Computed values

According to HSE06, a two-dimensional (2D) nanosheet of BiSb7S6Se6 has a calculated band gap of 1.3 eV.
According to r2SCANh, rhombohedral Al8P6SbAs in R3m has a calculated band gap of 0.5 eV.
According to HSEsol, a slab model of the (100) surface of zinc oxide (ZnO) (around 11 angstroms thick, outermost zinc swapped out for magnesium) has a calculated band gap of 3.0 eV.
According to PBE, tetragonal TiHfCN (110) in P4/mmm (11.1 Å thick film) has a calculated band gap of 0.0 eV.
According to PBEsol, trigonal KPtS6I (11-20) in P312 (9.2 Å thick film) has a calculated band gap of 0.0 eV.
At the optB88-vdW level, cubic titanium hydride (111) (7.7 Å thick film) shows a calculated band gap of 0.0 eV. In experiments on bulk TiH2 (Fm-3m), the band gap is 0 eV (metallic, no gap).
At the GW (G0W0@PBE) level, Al4PAs3 in I-42m shows a calculated band gap of 2.0 eV.
According to r2SCAN+rVV10, a two-dimensional (2D) nanosheet of monoclinic MoSSe in Cm (2-layer-thick film) has a calculated band gap of 1.2 eV. Measurements on MoSSe (Janus 1H monolayer, P3m1) find an optical gap of 1.75 eV (monolayer, 77 K, photoluminescence).
According to HSE06@PBE, monoclinic SnGeC2 in Cm has a calculated band gap of 2.9 eV.
At the HSE06@PBE level, wolframite indium niobate (001) (5.2 Å thick film) shows a calculated band gap of 4.4 eV.
According to PBE, a (100) slab of orthorhombic zirconium titanate (ZrTiO4) in Pmn21 (5.8 Å thick film) has a calculated band gap of 4.1 eV. As measured, bulk ZrTiO4 (alloy, Pbcn) has a band gap of 3.65 eV (diffuse reflectance at room temperature).
At the GLLB-SC level, HfZrSe4 in P21/m shows a calculated band gap of 1.4 eV.
According to PBEsol, bct tin (110) in I4/mmm (5.0 Å thick film) has a calculated band gap of 0.0 eV. Measurements on bulk Sn (Fd-3m) find a band gap of 0 eV (at an unstated temperature).
At the LDA level, hexagonal Ti2Sn (11-20) in P63/mmc (9.4 Å thick film) shows a calculated band gap of 0.0 eV.
According to HSE06@PBE, a two-dimensional (2D) nanosheet of monoclinic SnGeSeTe in P21/m (4-layer-thick film) has a calculated band gap of 1.0 eV.
At the PBE level, gamma-germanium nitride in Fd-3m shows a calculated band gap of 1.9 eV.
According to WC, tetragonal Mg3Zn2O5 (110) in I4/mmm (4.2 Å thick film) has a calculated band gap of 2.0 eV.
According to r2SCAN, orthorhombic Si2GeO6 in C222 has a calculated band gap of 5.2 eV.
At the HSE06+D3(BJ) level, the (10-10) surface of wurtzite CdSe in P63mc (7.6 Å film) shows a calculated band gap of 2.2 eV. Experimentally, bulk CdSe (P63mc) has a band gap of 1.8 eV (0 K).
According to LDA, monoclinic La2SO6 (001) in C2/c (12.1 Å thick film) has a calculated band gap of 4.0 eV. In the lab, bulk La2SO6 (monoclinic, C2/c) shows a band gap of 5.3 eV.
At the GLLB-SC level, cubic cuprous oxide (Cu2O) in Pn-3m shows a calculated band gap of 1.0 eV. In the lab, it shows a band gap of 2.17 eV (yellow exciton series).
According to LDA, hcp scandium (10-10) (8.6 Å thick film) has a calculated band gap of 0.0 eV. Measurements on bulk Sc (P63/mmc) find a band gap of 0 eV (a metal, no gap).
According to vdW-DF-cx, tetragonal Ga2AlAs2Sb in I-4m2 has a calculated band gap of 0.2 eV.
At the HSE06@PBE level, the (100) surface of Ga2AlP3 in I-4m2 (3.9 Å film) shows a calculated band gap of 2.8 eV.